First-principles data

Nb3CuAu2Zn6 in Cmmm, -2.4% uniaxial strain along [010] by DFT (r2SCAN) -> lowest ω_opt(Γ) (< 0 if imaginary) 45.80 cm^-1
GaBiO₄ in Cmmm by hybrid DFT (HSE06) -> calculated bandgap 1.09 eV
HfSnS₂Se₂ in Imm2 by PET-OMAD-S (machine-learned potential) -> formation enthalpy -0.88 eV per atom
RuB in P6₃/mmc by DFT (r2SCAN) -> volumetric mass density 9.144 g/cc, mean nearest-neighbour (NN) spacing 2.188 Å, cell length a 2.857 Å, c-axis lattice parameter 5.748 Å, shortest interatomic distance involving Ru 2.188 Å
Ga₅N₂P₃ in Imm2 by hybrid DFT (HSE06) -> calculated bandgap 0.83 eV
YScGe₂O₇ in C2, -2.4% biaxial strain in the (001) plane by DFT (r2SCAN) -> total energy per atom referenced to zero strain 9.653 meV atom⁻¹, average in-plane stress (σ_xx + σ_yy)/2 (tensile > 0) -5.000 GPa
ZnCdTe2 in Cm by PBEsol+D3(BJ) -> formation enthalpy -0.29 eV per atom
Mg2SnS3O in Cm by DFT (PBEsol) (remark: without LO-TO splitting) -> highest-frequency Γ mode without LO–TO splitting 558 cm^-1
NiAgCu₃Al₂ in Cm by WC -> N(E) within ~0.4 eV of E_F 0.318 states/eV per atom
Mg2RuGa3 in R-3m by SevenNet-l3i5 (machine-learned potential) -> formation enthalpy -0.34 eV per atom
Ba₂IrAuN in P4/mmm by hybrid DFT (HSE06) (remark: without LO-TO splitting) -> highest-frequency Γ mode without LO–TO splitting 821 cm^-1
Ca₂AuN in R3̄m by DFT (r2SCAN) -> cell volume per atom 20.2 Å³ per atom [expt.: Ca2AuN (Cmcm): volume 19.89 Å³/atom (diffraction)]
Cu₆MgAl in Fm3̄m, on the lattice of Pt6MgAl by r2SCAN+D3(BJ)-ATM+SOC -> N(E) within ~0.2 eV of E_F 0.327 states/eV per atom
Pt₃Cu in I4/mmm by HSE03 -> cell volume per atom 14.5 Å³ per atom
Sr₂AgAuO₄ in C2/m by hybrid DFT (HSE06) -> calculated lowest direct band-gap energy E_dir 3.086 eV, m_h* (harmonic average over directions) 0.846 m_0, shear modulus (VRH average) 35.43 GPa, Hill-averaged Young's modulus 93.85 GPa, Poisson's ratio from the Hill-averaged bulk and shear moduli 0.325, v_L (polycrystal) 4.350 km/s
TaRuZnNi in Pmmm by DFT-LDA -> cell volume per atom 13.3 Å³ per atom
AgCd₂InS₄ in I4̄2m by PBE0 -> cell volume per atom 25.1 Å³ per atom
VPt in P4/mmm, +4.5% biaxial strain in the (100) plane by MEAM (force field) -> lowest ω_opt(Γ) (< 0 if imaginary) 104.5 cm^-1
LaP₂O₄I in P4/mmm by hybrid DFT (HSE06) -> N(E) within ~0.2 eV of E_F 0.194 states/eV per atom
MgIn₂GeN₄ in I4̄ by DFT (r2SCAN) -> volumetric mass density 5.864 g/cc, mean nearest-neighbour (NN) spacing 1.975 Å, cell length a 4.767 Å, c-axis lattice parameter 9.537 Å, mean distance d_avg of the 4 nearest atoms from the In site 2.165 Å
Hf₃TaSe₆Te₂ in P2/m by r2SCAN+D3(BJ) -> formation enthalpy -1.24 eV per atom
Rh₂Fe₃ in I4/mmm by DFT (PBEsol) -> aggregate shear-wave velocity V_S 2.965 km/s, elastic Debye temperature θ_D 424.1 K
SrLuAgS₃ in Cmcm by DFT (r2SCAN) -> ε(0) 18.5
orthorhombic PtGe, +0.75% biaxial strain in the (100) plane by SevenNet-0 (machine-learned potential) -> total energy per atom referenced to zero strain 0.484 meV atom⁻¹, average in-plane stress (σ_xx + σ_yy)/2 (tensile > 0) 0.596 GPa
Ca₂ScTaO₆ in I4/m by DFT (PBEsol) (remark: doubtful) -> CBM effective mass 0.90 m_0
ordered Ga₀.₂Al₀.₈P₀.₂Sb₀.₈ in R3m by optB88-vdW -> calculated bandgap 0.16 eV
BeMn₂O₈ in P3̄m1 by optB86b-vdW+U (remark: doubtful) -> m_h* (harmonic average over directions) 1.968 m_0
Ti₆N₂O in P3̄1m by DFT-LDA -> cell volume per atom 11.7 Å³ per atom
LaScPS in R3m by PET-OMAD-S (machine-learned potential) -> bulk modulus B 90 GPa
ordered InP₀.₇₅Sb₀.₂₅ in I4̄2m by N12 (remark: without LO-TO splitting) -> highest-frequency Γ mode without LO–TO splitting 324 cm^-1
Cd2Pb3S3Se2 in Imm2 by vdW-DF-cx -> calculated lowest direct band-gap energy E_dir 1.048 eV
In3AlP3As in Pmm2 by DFT-LDA -> formation enthalpy -0.30 eV per atom